Computed values

SnOS [P213] by GGA-PBEsol => Poisson's ratio (Hill average) 0.416, longitudinal speed of sound in a polycrystal 4.767 km/s, transverse speed of sound in a polycrystal 1.803 km/s, elastic Debye temperature 243.4 K
Na3OCl [Pm-3m], +0.5% biaxial strain in the (001) plane by optB86b-vdW => volume 18.2 Å³/atom [experiment: unstrained Na3OCl (Pm-3m): volume = 18.18 Å³/atom (diffraction)]
gallium nitride, +1.6% biaxial strain in the (11-20) plane, other dimensions held by Stillinger-Weber (force field) => energy relative to the unstrained cell 8.767 meV/atom, mean in-plane stress, positive in tension 7.465 GPa
hcp hafnium [P63/mmc] by PET-OMAD-S (machine-learned potential) => elastic constant C44 41.09 GPa, highest zone-centre vibration of the computed cell 118.9 cm⁻¹, Poisson's ratio (Hill average) 0.294, longitudinal speed of sound in a polycrystal 3.372 km/s, transverse speed of sound in a polycrystal 1.821 km/s, elastic Debye temperature 216.8 K [experiment: C44 = 55.7 GPa, Poisson's ratio = 0.26 (293 K), longitudinal speed of sound = 3840 m/s (polycrystal), transverse speed of sound = 2000 m/s (hcp), Debye temperature = 252 K (99.96% purity)]
cubic boron arsenide by GGA-PBEsol => bulk modulus 141 GPa [experiment: bulk modulus = 148 GPa (zinc blende)]
ZnCaSbF [P4/nmm] by GGA-PBEsol => elastic constant C44 5.53 GPa, longitudinal speed of sound in a polycrystal 3.792 km/s
antifluorite Li2Te [Fm-3m] by PBEsol on HSE06 bands with spin–orbit coupling => electron mobility at 300 K (mean over directions) 125.6 cm²/(V s), hole mobility at 300 K (mean over directions) 49.35 cm²/(V s)
δ′-NbN [P63/mmc], at 4 GPa by GGA-PBEsol => change in volume -1.137 %
indium oxyfluoride [R-3m] by GGA-PBEsol => volume 11.9 Å³/atom [experiment: InOF (Fddd): volume = 12.48 Å³/atom (diffraction)]
CrB-type LaGa [Cmcm] by GGA-PBEsol => lattice constant a 4.462 Å, lattice constant b 11.39 Å, lattice constant c 4.170 Å, density 6.537 g/cm³, mean distance to the nearest neighbour 2.878 Å [experiment: a = 4.493 Å (on the paper's own axes)]
magnesium antimonide [P-3m1], +3% biaxial strain in the (0001) plane, other dimensions held by SevenNet-l3i5+D3(BJ) (machine-learned potential) => energy relative to the unstrained cell 14.34 meV/atom, mean in-plane stress, positive in tension 2.781 GPa
MgO [Fm-3m], -1.2% biaxial strain in the (001) plane by GGA-PBEsol => density 3.631 g/cm³, mean distance to the nearest neighbour 2.083 Å, shortest distance from Mg to its first shell of neighbours 2.083 Å, longest distance from Mg to its first shell of neighbours 2.124 Å, strain normal to the (001) plane 0.765 % [experiment: unstrained MgO (magnesia, Fm-3m): density = 3.58 g/cm³]